Calculated properties

PBEsol predicts that orthorhombic MgCuAg2 in Pmm2 has a compression modulus of 96 GPa.

AM05 predicts that monoclinic Pt2MgSi2 in C2/m has a density of electronic states g(E) within roughly 0.2 eV on either side of the Fermi level of 0.274 states/eV per atom.

r2SCAN+D3(BJ) gives rhombohedral Zr3S2Se4 in R3 (+2% uniaxial strain parallel to [0001]) an E(ε) − E(0) of 0.999 meV per atom and a tension-positive uniaxial stress of 0.616 GPa.

MS1 predicts that trigonal Mo6Ta2Ti in P-31m has an average volume per atom of 16 Å3/atom.

r²SCAN predicts that triclinic ordered Sr0.5Ca0.5Sb2 in P-1 (-1% equibiaxial strain in (001)) has a lowest Γ-point phonon frequency excluding acoustic modes (imaginary reported as negative) of 45.89 cm⁻¹.

r2SCAN+SOC predicts that rhombohedral PbZnF6 in R-3 has a formation enthalpy of -2.3 eV atom⁻¹.

PBEsol gives monoclinic VP4 in C2/c (remark: without LO-TO splitting) an ω_max(Γ) of 502 cm⁻¹.

HSE06 gives cubic Cu3Ti in Pm-3m a density of electronic states g(E) within roughly 0.2 eV on either side of the Fermi level of 0.738 states/eV per atom, a spin polarization near E_F of 42.27 % and a largest atomic spin magnetic moment of 1.420 μB.

PET-OMat-S (machine-learned potential) gives tetragonal SnCdAu2Te4 in I-42m an average volume per atom of 34 Å3/atom.

r²SCAN gives In5P2As3 in Cm (at 3 GPa) an average volume per atom of 26 Å3/atom.

r²SCAN gives MoSi2-type PdTi2 an in-plane ρλ product of 10.23 10⁻¹⁶ Ω m² and a ρλ along the c-axis of 14.21 10⁻¹⁶ Ω m².

PBEsol gives orthorhombic SnPbCdSe2Te in Imm2 (remark: doubtful: it relaxed to a cell whose proportions differ from the given one's by over 8%) an average volume per atom of 27 Å3/atom.

HSE06 predicts that SrBi2SnO6 in R3 has a calculated energy gap of 4.0 eV.

PBEsol predicts that tetragonal AlScSi in I4/mmm has an average volume per atom of 17 Å3/atom.

HSE06 predicts that rhombohedral Zr3C2 in R-3m (cell parameters taken from Ta3C2) has a calculated energy gap of 0.0 eV.

r2SCAN+D3(BJ)-ATM predicts that orthorhombic Rb2P3N3 in Fmmm has an average volume per atom of 25 Å3/atom.

PET-OMAD-S (machine-learned potential) predicts that monoclinic Sc6SbAs3Se2 in C2 has a formation enthalpy of -1.5 eV atom⁻¹.

HSE06 predicts that orthorhombic Cd2MgS3 in Immm has a calculated smallest direct gap of 1.727 eV.

PET-MAD-S 1.6 (machine-learned potential) gives YHfRuAg in P4mm (remark: without LO-TO splitting) an ω_max(Γ) of 187 cm⁻¹.

PET-MAD-S 1.6 (machine-learned potential) gives trigonal Nb3ZrC2P2 in P3m1 a lowest Γ-point phonon frequency excluding acoustic modes (imaginary reported as negative) of 110.6 cm⁻¹.

HSE06+D3(BJ) predicts that triclinic NSe2O in P-1 has a lowest Γ-point phonon frequency excluding acoustic modes (imaginary reported as negative) of 37.68 cm⁻¹.

rSCAN predicts that cubic Co7Rh in Fm-3m (remark: doubtful: it includes the strain energy of another functional's geometry) has a formation enthalpy of 0.0 eV atom⁻¹.

MS-B86bl predicts that tetragonal ZnCoPtZr in I-4m2 has a formation enthalpy of -0.6 eV atom⁻¹.

PBEsol predicts that CsKLi4AsP in Pmm2 has a calculated energy gap of 0.7 eV.

r²SCAN gives orthorhombic WV2Si6 in C222 (remark: without LO-TO splitting) an ω_max(Γ) of 454 cm⁻¹.

PET-MAD-S 1.6 (machine-learned potential) predicts that hexagonal In2Pt3Sr in P6/mmm has a C44 of 52.05 GPa, a ν (Hill average) of 0.297, a polycrystalline longitudinal elastic wave velocity v_l of 3.902 km s⁻¹, a shear sound speed (polycrystalline) of 2.098 km s⁻¹ and a θ_D^el of 252.7 K.

r²SCAN gives rhombohedral Zn2HgS3 in R3m an electron effective mass m* of 0.14 mₑ.

PBEsol gives rhombohedral Pb2Ge2STe3 in R3m (biaxially strained by +3.6% in the (0001) plane, cell otherwise fixed) (remark: without LO-TO splitting) an ω_max(Γ) of 181 cm⁻¹.

MN15 gives monoclinic AlBN2 in Cm (biaxially strained by +1% in the (100) plane, cell otherwise fixed) a calculated smallest direct gap of 6.301 eV.

r²SCAN predicts that monoclinic SnBaS2 in Pm has an average volume per atom of 29 Å3/atom. In experiments on SnBaS2 (P21/c), the volume is 28.57 Å³/atom (diffraction).

r²SCAN predicts that In3BSbAs3 in R3m has a formation enthalpy of -0.1 eV atom⁻¹.

PET-OMAD-S (machine-learned potential) gives BeMg2CdTe4 in Cm a formation enthalpy of -0.6 eV atom⁻¹.